{"compound": "SnPt2STe4Se", "space_group": "Cm", "method": "rVV10", "atomic volume [A^3/atom]": 26.5}
{"compound": "PbCdSnTe3", "space_group": "P3m1", "system": "+2.4% biaxial strain in the (0001) plane", "method": "PET-OMat-S (machine-learned potential)", "atomic volume [A^3/atom]": 33.0}
{"compound": "PtHf2ZrS8", "space_group": "P3m1, trigonal", "method": "r2SCAN+rVV10", "atomic volume [A^3/atom]": 21.5}
{"compound": "anatase TiO2", "system": "+2% biaxial strain in the (001) plane", "method": "Buckingham (force field)", "atomic volume [A^3/atom]": 11.6, "measured": "unstrained TiO2 (I41/amd): volume = 11.36 Å³/atom (diffraction)"}
{"compound": "Y2Pt4CdGa", "space_group": "P-3m1", "method": "PET-OMat-S (machine-learned potential)", "atomic volume [A^3/atom]": 19.8}
{"compound": "AuPd3Fe", "space_group": "Cmcm, orthorhombic", "method": "EAM (force field)", "atomic volume [A^3/atom]": 14.5}
{"compound": "CoIr2Nb", "space_group": "Cmcm, orthorhombic", "method": "MACE-MPA-0 (machine-learned potential)", "atomic volume [A^3/atom]": 14.2}
{"compound": "VHf6Sb2", "space_group": "P-62m, hexagonal", "system": "at 3 GPa", "method": "GGA-PBEsol", "atomic volume [A^3/atom]": 20.1}
{"compound": "GaLiSTe", "space_group": "Cc, monoclinic", "method": "HSE", "atomic volume [A^3/atom]": 24.6}
{"compound": "SnCd4Se4Te", "space_group": "R3m", "system": "+2.4% biaxial strain in the (0001) plane", "method": "r²SCAN", "atomic volume [A^3/atom]": 25.4}
{"compound": "W3S2Se4", "space_group": "P3m1, trigonal", "system": "+1% uniaxial strain along [11-20]", "method": "HSE06+D3", "atomic volume [A^3/atom]": 20.1}
{"compound": "AgZn2AlSe4", "space_group": "Pm", "method": "PET-OMat-S (machine-learned potential)", "atomic volume [A^3/atom]": 24.7}
{"compound": "SnTi4S6Se4", "space_group": "P3m1, trigonal", "system": "at 0.5 GPa", "method": "r2SCAN+rVV10", "atomic volume [A^3/atom]": 21.0}
{"compound": "InScCu2O4", "space_group": "R-3m, rhombohedral", "method": "r2SCAN+D3(BJ)-ATM", "atomic volume [A^3/atom]": 13.1}
{"compound": "Ta7SrO9", "space_group": "P4/mmm, tetragonal", "method": "HSE", "atomic volume [A^3/atom]": 12.6}
{"compound": "Nb3TiO8", "space_group": "P-3m1, trigonal", "method": "r2SCAN+D3(BJ)", "atomic volume [A^3/atom]": 12.4}